Simulation summary

| compound | symmetry | case | functional | remark | result | experiment |
|---|---|---|---|---|---|---|
| InGa2As3 (indium gallium arsenide) | Imm2 | - | PET-OMAD-S (machine-learned potential) | without LO-TO splitting | top optical phonon 252 cm⁻¹ | - |
| intermetallic Be4IrGa | F-43m | - | DFT-PBEsol | - | volume 9.5 Å³ per atom | - |
| LaPdSi (lanthanum palladium silicide) | P-6m2 | -1.2% uniaxial strain parallel to [1-100] | hybrid DFT (HSE06) | without LO-TO splitting | top optical phonon 306 cm⁻¹ | - |
| monoclinic In2Ge2O7 | - | +1% biaxial strain parallel to (001) | GAM | - | volume 13.7 Å³ per atom | unstrained In2Ge2O7 (C2/m): volume = 12.73 Å³/atom (300 K, diffraction) |
| In3SbTe2 | Immm | at 0.5 gigapascals | hybrid DFT (HSE06) | - | lowest optical phonon at the zone centre (negative if imaginary) 46.33 cm⁻¹ | - |
| AgCoSeS | Cm | - | DFT-PBEsol | doubtful: the cell and its end members may not have kept one structure | energy of mixing from AgCoS2 and AgCoSe2 in the R-3m structure 2.891 meV/atom | - |
| 2H-Ag | - | -1% biaxial strain parallel to (11-20) | GFN1-xTB (tight binding) | - | lowest optical phonon at the zone centre (negative if imaginary) 66.50 cm⁻¹ | - |
| L12 PtNi3 | Pm-3m | +1% biaxial strain parallel to (001) | PET-OMat-S (machine-learned potential) | without LO-TO splitting | top optical phonon 252 cm⁻¹ | - |
| Sc3BiSe4Cl4 | Cm | - | r2SCAN+D3(BJ)-ATM | - | volume 26.6 Å³ per atom | - |
| CuInSe2 | P-4m2 | - | DFT-PBEsol | - | elastic Debye temperature 227.4 K | CuInSe2 (I-42d): Debye temperature = 222 K (limit T to 0 K) |
| Pb2SnZnSe4 (lead tin zinc selenide) | Pm | - | DFT (r2SCAN) | - | mean distance from the Se site to its first shell of neighbours 2.697 Å | - |
| half-Heusler ZrRhSb | - | +1% biaxial strain parallel to (110) | PET-MAD-S 1.6 (machine-learned potential) | - | energy relative to the unstrained cell 2.967 meV/atom; mean in-plane stress, positive in tension 2.244 GPa | - |